CHGNet 0.3.0 (machine-learned potential) run on SrRuO3 [Imma], +1.5% biaxial strain in the (001) plane finished: volume = 13 Å³/atom; vs lab value: unstrained SrRuO3 (Pnma): volume = 12.08 Å³/atom (diffraction)
MACE-MPA-0 (machine-learned potential) run on ordered EuGa0.5Al1.5 [R-3m, #166], -0.75% biaxial strain in the (0001) plane finished: energy relative to the unstrained cell = 1.021 meV/atom, mean in-plane stress, positive in tension = -1.018 GPa
DFT-LDA run on rutile-type cobalt fluoride, -1.6% biaxial strain in the (001) plane (remark: without LO-TO splitting) finished: top optical phonon = 490 cm-1
DFT-LDA run on PbSiGe2 [P-4m2, #115], +2.4% uniaxial strain along [100] finished: energy relative to the unstrained cell = 4.189 meV/atom, uniaxial stress, positive in tension = 2.229 GPa
PET-OMat-S+D3(BJ) (machine-learned potential) run on ordered W0.5Mo0.5Se2 [P-6m2, #187], +1.5% biaxial strain in the (0001) plane, other dimensions held finished: energy relative to the unstrained cell = 6.167 meV/atom, mean in-plane stress, positive in tension = 3.211 GPa
GGA-PBE run on VMnP [P4/nmm], +2% biaxial strain in the (110) plane finished: volume = 12 Å³/atom
GGA-PBEsol run on Ga7P6As [Cm, #8] finished: lowest optical phonon at the zone centre (negative if imaginary) = 70.40 cm⁻¹
GGA-PBEsol run on PdNi2 [Immm, #71] (remark: without LO-TO splitting) finished: top optical phonon = 241 cm-1
rev-vdW-DF2 run on ordered W0.5Mo0.5S2 [Pm, #6], +2.25% biaxial strain in the (001) plane, other dimensions held finished: hole mass (harmonic mean over directions) = 0.669 m_e, energy relative to the unstrained cell = 15.93 meV/atom, mean in-plane stress, positive in tension = 6.011 GPa
r²SCAN run on Hf3TiNb2N6 [C2/m], +1.5% uniaxial strain along [001] finished: longest distance from Hf to its first shell of neighbours = 2.244 Å, mean transverse strain = -0.399 %
DFT-LDA run on CuMn2BiTe4 [Cm, #8], +4.5% biaxial strain in the (010) plane finished: net moment = 1.2 μB/atom
GGA-PBE run on CoCuAl2 [P4/mmm, #123], -3% uniaxial strain along [001] finished: density of states within about 0.2 eV of the Fermi level = 0.366 states/eV per atom, mean Fermi velocity = 5.940 10⁵ m/s, spin polarisation near the Fermi level = -1.71 %, largest spin moment on one atom = 0.536 μB, energy relative to the unstrained cell = 2.596 meV/atom, uniaxial stress, positive in tension = -2.051 GPa
PET-OMAD-S (machine-learned potential) run on B5AlN6 [R3, #146] finished: energy of formation = -1.2 eV/atom
GGA-PBEsol run on B1 silver chloride, +0.8% biaxial strain in the (111) plane finished: mean electron mass = 0.26 m_e; vs lab value: unstrained AgCl (Fm-3m): electron mass = 0.43 m_e
GGA-PBE run on Mg3Zn4S2Se5 [R3m, #160] finished: energy of formation = -1.0 eV/atom
r²SCAN run on Mg2Co2ZnO5 [P1] finished: largest spin moment on one atom = 2.600 μB
GGA-PBE run on LuNiP [P6_3/mmc, #194] finished: volume = 16 Å³/atom
LAK run on CSi7 [Amm2], +2.4% biaxial strain in the (100) plane finished: density of states within about 0.2 eV of the Fermi level = 0.033 states/eV per atom
rev-vdW-DF2 run on PbSiS4 [I-4, #82], at 1.5 GPa finished: computed smallest direct gap = 0.678 eV
GGA-PBE run on ordered Ge0.75Si0.25 [P-3m1, #164], -0.8% uniaxial strain along [0001] finished: lowest optical phonon at the zone centre (negative if imaginary) = 53.56 cm⁻¹
GGA-PBEsol run on SnSi2 [P-3m1, #164] finished: bulk modulus = 68 GPa
GGA-PBEsol run on HfNbN2 [P4/mmm, #123], +1% uniaxial strain along [100] finished: volume = 11 Å³/atom
r²SCAN run on ordered InP0.375As0.625 [Pm, #6], Pm order with 54% unlike pairs finished: density = 5.246 g/cm³, mean distance to the nearest neighbour = 2.593 Å, lattice constant a = 7.386 Å, lattice constant b = 4.266 Å, lattice constant c = 14.14 Å, β of the conventional cell = 100.0 °
GGA-PBE run on Pb3HfTi2O9 [P-3m1, #164] finished: volume = 13 Å³/atom